Calculated properties

Task: estimate the r2SCAN meta-GGA result for Zr on the La site (Zr_La) in La3HfSb5 in P6_3/mcm (1 in 12).
Answer: lattice parameter a 9.611 Å, lattice constant c 6.372 Å, average distance from the dopant site to its 9 nearest neighbors 3.247 Å and change in average atomic volume -1.704 %

Q: What does HSE06 hybrid DFT give for AuPO4 in I-4?
A: The lattice parameter a is 5.918 Å, the lattice constant c is 4.341 Å, the density is 6.378 g cm⁻³, the average nearest-neighbour interatomic distance is 1.612 Å and the average distance between P and its 4 nearest neighbours is 1.539 Å.

Q: What does r2SCAN meta-GGA give for Ni3Ga7 in Im-3m?
A: The lattice parameter a is 8.359 Å.
As measured, it has a = 8.428 Å (single crystal, single-crystal X-ray diffraction).

Task: estimate the r2SCAN meta-GGA result for Ag on the Al site (Ag_Al) in chalcopyrite CuAlTe2 (6.25% Ag).
Answer: lattice parameter a 6.044 Å, lattice constant c 12.02 Å, average distance from the dopant site to its 4 nearest neighbors 2.730 Å and change in average atomic volume 0.173 %

Task: estimate the r2SCAN meta-GGA result for Ga2SSe2 in I4_1md.
Answer: lattice parameter a 7.010 Å and lattice constant c 11.26 Å

Q: What does r2SCAN meta-GGA give for SrCaBi6 in P4/mmm?
A: The lattice parameter a is 4.923 Å and the lattice constant c is 10.41 Å.

Q: What does r2SCAN meta-GGA give for Hg on the Ge site (Hg_Ge) in SnGe3Te4 in R3m (1 in 12)?
A: The lattice parameter a is 8.554 Å and the change in average atomic volume is 0.986 %.

Q: What does r2SCAN meta-GGA give for Al6P3As2Sb in Cm?
A: The lattice parameter a is 13.27 Å, the length of lattice vector b is 4.001 Å and the lattice constant c is 11.32 Å.

Task: estimate the r2SCAN meta-GGA result for C substituting for B in NiB in Cmcm (12.5% C).
Answer: lattice parameter a 3.022 Å, length of lattice vector b 7.238 Å, lattice constant c 2.906 Å, average distance from the dopant site to its 2 nearest neighbors 1.586 Å and change in average atomic volume 0.569 %

Q: What does HSE06 hybrid DFT give for galena (PbS)?
A: The lattice parameter a is 5.969 Å, the density is 7.473 g cm⁻³, the average nearest-neighbour interatomic distance is 2.984 Å and the average distance between Pb and its 6 nearest neighbours is 2.984 Å.
Experiment gives it a = 5.94 Å (295 K, synchrotron X-ray powder diffraction) and a density of 7.5 g/cm³ (300 K).

Task: estimate the r2SCAN meta-GGA result for ScZn2 in P63/mmc.
Answer: lattice parameter a 5.219 Å and lattice constant c 8.404 Å
When ScZn2 (P63/mmc) is measured, a = 5.251, c = 8.477 Å (single crystal, single-crystal diffraction).

Task: estimate the r2SCAN meta-GGA result for Ba on the Rb site (Ba_Rb) in elpasolite Rb2KNiF6 (1 in 8) (remark: doubtful: the cells may be in different spin or electronic states, so their differences needn't come from the stated change).
Answer: lattice parameter a 8.762 Å, average distance from the dopant site to its 12 nearest neighbors 2.920 Å and change in average atomic volume 1.617 %

Task: estimate the r2SCAN meta-GGA result for BaMoF6 in R-3.
Answer: lattice parameter a 6.468 Å and lattice constant c 15.57 Å

Task: estimate the r2SCAN meta-GGA result for Sb on the Ge site (Sb_Ge) (site 1 of 5) in SnSi6C2Ge5 in P1 (1 in 10).
Answer: lattice parameter a 3.783 Å, length of lattice vector b 6.511 Å, lattice constant c 11.13 Å, average distance from the dopant site to its 4 nearest neighbors 2.566 Å and change in average atomic volume 2.141 %

Q: What does HSE06 hybrid DFT give for Se on the S site (Se_S) (next to 2 Au) in LaAuS2 in Pc (1 in 16)?
A: The lattice parameter a is 4.489 Å, the length of lattice vector b is 9.347 Å, the lattice constant c is 7.146 Å, the average distance from the dopant site to its 2 nearest neighbors is 2.413 Å and the change in average atomic volume is 0.895 %.

Task: estimate the r2SCAN meta-GGA result for KMg4Sb3 in P4/mmm.
Answer: lattice parameter a 4.707 Å and lattice constant c 11.10 Å

Task: estimate the r2SCAN meta-GGA result for Ge substituting for Sb in CuSbF6 in Fm-3m (1 in 4).
Answer: lattice parameter a 7.965 Å, average distance from the dopant site to its 6 nearest neighbors 1.827 Å and change in average atomic volume -3.712 %

Task: estimate the r2SCAN meta-GGA result for Pb on the Mg site (Pb_Mg) in MgY3O in R-3m (1 in 7).
Answer: lattice parameter a 6.821 Å, lattice constant c 8.352 Å, average distance from the dopant site to its 12 nearest neighbors 3.413 Å and change in average atomic volume -0.760 %

Q: What does r2SCAN meta-GGA give for Ru4Co4Si3Ge in Pm?
A: The lattice parameter a is 5.050 Å, the length of lattice vector b is 4.003 Å, the lattice constant c is 7.212 Å, the density is 9.104 g cm⁻³, the average nearest-neighbour interatomic distance is 2.393 Å and the β (conventional cell) is 94.39 deg.

Q: What does r2SCAN meta-GGA give for Si7C in Cm?
A: The lattice parameter a is 13.64 Å, the length of lattice vector b is 3.630 Å, the lattice constant c is 12.61 Å and the β (conventional cell) is 117.3 deg.

Q: What does r2SCAN meta-GGA give for MnPt4Ni5 in P4/m?
A: The lattice parameter a is 5.974 Å, the lattice constant c is 3.626 Å, the density is 14.49 g cm⁻³, the average nearest-neighbour interatomic distance is 2.593 Å and the separation of the closest pair of atoms is 2.586 Å.

Task: estimate the r2SCAN meta-GGA result for N substituting for S (site 1 of 2) in Y4CS3 in I4/mmm (1 in 12).
Answer: lattice parameter a 5.399 Å, lattice constant c 10.85 Å, average distance from the dopant site to its 6 nearest neighbors 2.615 Å and change in average atomic volume -2.062 %

Task: estimate the GGA-PBEsol result for cubic Laves phase UIr2.
Answer: lattice parameter a 7.430 Å
When it is measured, a = 7.509 Å (MgCu2 type (C15), 293 K, X-ray powder diffraction).

Task: estimate the r2SCAN meta-GGA result for Hg on the In site (Hg_In) (site 4 of 4) in Ca2LaIn9 in P4/mmm (1 in 18).
Answer: lattice parameter a 4.720 Å, lattice constant c 14.04 Å, average distance from the dopant site to its 12 nearest neighbors 3.330 Å and change in average atomic volume -0.215 %